Simulation summary

| compound | symmetry | system | method | remark | result | measured |
|---|---|---|---|---|---|---|
| CaCo2O6 | P-31m | - | r2SCAN meta-GGA | - | crystallographic density D$_{x}$ 4.19 g cm⁻³; energy relative to competing phases 98 meV per atom; cohesive energy E$_{c}$ 4.60 eV atom⁻¹; DOS at the Fermi level 0.71 per eV per atom | - |
| Hf$_{3}$SrC$_{2}$N$_{2}$ | R-3m | - | r2SCAN meta-GGA | - | crystallographic density D$_{x}$ 10.49 g cm⁻³; energy relative to competing phases 31 meV per atom; cohesive energy E$_{c}$ 7.03 eV atom⁻¹; DOS at the Fermi level 0.10 per eV per atom | - |
| Tl$_{3}$Cu$_{3}$Nb$_{2}$S$_{8}$ (thallium copper niobium sulfide) | C2 | - | r2SCAN meta-GGA | - | r2SCAN high-frequency relative permittivity 6.81 | - |
| MnP (manganese phosphide) | P2$_{1}$3 | - | DFT (PBE) | - | K$_{0}$ 173 GPa | MnP (MnP-type orthorhombic, Pnma): bulk modulus = 116 GPa (high-pressure diffraction) |
| TiP-type MoC | - | - | r2SCAN meta-GGA | - | G 139 GPa; modulus of elasticity in tension 367 GPa | - |
| NaInS$_{2}$ (sodium indium sulfide) | Cm | - | r2SCAN+rVV10 | the crystal is unstable | energy to release solid elemental sulfur 1.53 eV per S atom | - |
| RbBiF6 | Fm-3m | - | r2SCAN meta-GGA | - | crystallographic density D$_{x}$ 3.08 g cm⁻³; energy relative to competing phases 34 meV per atom; cohesive energy E$_{c}$ 3.37 eV atom⁻¹ | - |
| KTlSe$_{2}$ (potassium thallium selenide) | I4/mcm | - | DFT (PBE) | - | volume per atom 31.0 Å³ per atom | - |
| BaMg$_{2}$Sb$_{2}$ (barium magnesium antimonide) | P-3m1 | - | HSE06 hybrid DFT | - | computed energy gap 1.38 eV | - |
| Cr$_{5}$F$_{12}$ (chromium fluoride) | C222 | element: Cr | r2SCAN+U+V | - | average linear-response Hubbard U (r2SCAN) 5.45 eV; average metal–ligand intersite Hubbard V from linear response (r2SCAN) 1.08 eV | - |
| RbSbTe2 | R-3m | - | r2SCAN+rVV10 | - | crystallographic density D$_{x}$ 5.21 g cm⁻³; energy relative to competing phases -4 meV per atom; cohesive energy E$_{c}$ 2.76 eV atom⁻¹ | - |
| CsDyZnTe$_{3}$ (cesium dysprosium zinc telluride) | Cmcm | - | DFT (PBE) | - | volume per atom 37.6 Å³ per atom | volume = 35.46 Å³/atom (153 K, diffraction) |
| cubic perovskite ZnAgF$_{3}$ | - | - | HSE06 hybrid DFT | - | computed energy gap 3.87 eV | - |
| Cs3ScBr4Cl2 | C2/c | - | DFT (PBE) | - | magnetic moment 0.00 μB per atom | - |
| beta-Ni$_{2}$As$_{2}$O$_{7}$ | - | - | r2SCAN+U | - | computed E$_{g}$^dir 3.64 eV | - |
| KVS$_{2}$ (potassium vanadium sulfide) | R-3m | - | r2SCAN meta-GGA | the magnetic order is undecided | magnetic moment 0.50 μB per atom | - |